DFT results

We ran r2SCAN+U on VOF2 (space group Cc) and found that its shear modulus is 39 GPa and its Young's modulus is 79 GPa.

When Janus SnSeS is calculated with r2SCAN+rVV10, the shear modulus is 21 GPa and the Young's modulus is 53 GPa.

When HoRu2B2 (space group Fddd) is calculated with DFT (r2SCAN), the shear modulus is 58 GPa and the Young's modulus is 158 GPa.

When HfPd6Sn (space group P4/mmm) is calculated with DFT (r2SCAN), the shear modulus is 76 GPa and the Young's modulus is 199 GPa.

We ran DFT (r2SCAN) on Sc2NiGaGe5 (space group Amm2) and found that its shear modulus is 57 GPa and its Young's modulus is 142 GPa.

When Ta11Al4 (space group P2/m) is calculated with DFT (r2SCAN), the shear modulus is 94 GPa and the Young's modulus is 241 GPa.

When NbNiSi2 (space group P4/nmm) is calculated with DFT (r2SCAN), the shear modulus is 124 GPa and the Young's modulus is 304 GPa.

We ran r2SCAN+rVV10 on Ga6SnTe10 (space group C2) and found that its shear modulus is 16 GPa and its Young's modulus is 39 GPa. Experiment gives Ga6SnTe10 (P3121) a Young's modulus of 36.7 GPa (polycrystal, 97% dense, 298 K, ultrasonic).

We ran DFT (r2SCAN) on La4IrHg (space group F-43m) and found that its shear modulus is 19 GPa and its Young's modulus is 51 GPa.

When Zr5O2 (space group C2/m) is calculated with DFT (r2SCAN), the shear modulus is 83 GPa and the Young's modulus is 210 GPa.

When Co3CuN (space group Pm-3m) is calculated with DFT (r2SCAN), the shear modulus is 100 GPa and the Young's modulus is 261 GPa.

We ran DFT (r2SCAN) on Zr5Sn3Se (space group P63/mcm) and found that its shear modulus is 73 GPa and its Young's modulus is 182 GPa.

When Nb2Te2Se (space group C2/m) is calculated with DFT (r2SCAN), the shear modulus is 38 GPa and the Young's modulus is 91 GPa.

When SrTh2Te5 (space group I4/mcm) is calculated with r2SCAN+rVV10, the shear modulus is 22 GPa and the Young's modulus is 57 GPa.

We ran DFT (r2SCAN) on BaCaMgP2 (space group P3m1) and found that its shear modulus is 28 GPa and its Young's modulus is 70 GPa.

When MgSbF5 (space group C2/c) is calculated with DFT (r2SCAN), the shear modulus is 22 GPa and the Young's modulus is 56 GPa.